Computed values

| Crystal | Space group | measured | Method | Remark | Result |
|---|---|---|---|---|---|
| CuCl2·2H2O | C2/m | CuH4Cl2O2 (Pmna): formation enthalpy -821.3 kJ/mol, or -0.9458 eV/atom (298 K, quoted from the National Bureau of Standards tables) | r²SCAN+rVV10 | - | enthalpy of formation -1.0 eV/atom |
| rhombohedral ordered Cs1.5Li1.5As | R-3m | - | r²SCAN+rVV10 | - | calculated Eg 1.6 eV |
| hexagonal lithium lutetium hydride (LiLuH3) | P63/mmc | - | DFT (r2SCAN) | - | net spin moment 0.0 μB/atom |
| tetragonal rubidium indium bromide (Rb2InBr5) | I4mm | - | HSEsol | - | calculated Eg 3.6 eV |
| rhombohedral CuF3 (copper trifluoride) | R-3 | - | r²SCAN+rVV10 | the magnetic order is undecided | net spin moment 0.5 μB/atom |
| triclinic cobalt iron fluoride (Co3Fe2F15) | P-1 | - | r²SCAN+U | - | theoretical density 3.45 g/cm3; E_hull (compound itself excluded from the hull) 13 meV/atom |
| trigonal Rb2ZrF6 (rubidium hexafluorozirconate) | P-3m1 | - | DFT (r2SCAN) | - | theoretical density 4.03 g/cm3; E_hull (compound itself excluded from the hull) -12 meV/atom; cohesive energy (E_coh) 5.06 eV/atom |
| iron(III) vanadate-I | - | density 3.68 g/cm³ | r²SCAN+U | - | theoretical density 3.64 g/cm3; E_hull (compound itself excluded from the hull) 0 meV/atom |
| rhombohedral manganese titanium iodide (MnTiI4) | R-3m | - | r²SCAN+U+rVV10 | - | enthalpy of formation -0.9 eV/atom |
| tetragonal tantalum cobalt boride (Ta3Co5B2) | P4/mbm | - | DFT (PBE) | - | theoretical density 12.44 g/cm3; E_hull (compound itself excluded from the hull) 76 meV/atom; cohesive energy (E_coh) 6.60 eV/atom; DOS at EF 0.91 per eV per atom |
| hexagonal potassium calcium arsenide (KCaAs) | P63/mmc | - | hybrid DFT (HSE06) | - | calculated Eg 1.5 eV |
| Fe(OH)3 | Cc | - | DFT (r2SCAN) | - | net spin moment 0.0 μB/atom |
| triclinic lanthanum nickel chromium oxide (La2NiCrO6) | P-1 | - | r²SCAN+U | - | maximum on-site magnetic moment 1.74 μB; energy of the lowest non-ferromagnetic order relative to the ferromagnetic state 9 meV per magnetic atom |
| tetragonal YAu2Ga2 intermetallic | I4/mmm | - | DFT (r2SCAN) | - | enthalpy of formation -0.6 eV/atom |
| orthorhombic Nb3CAs | Pnma | - | DFT (r2SCAN) | - | net spin moment 0.0 μB/atom |
| monoclinic lutetium manganese fluoride (LuMnF6) | C2/c | - | r²SCAN+U | the magnetic order is undecided | maximum on-site magnetic moment 3.30 μB; magnetisation μ0M 0.29 T; energy of the lowest non-ferromagnetic order relative to the ferromagnetic state 0.0 meV per magnetic atom |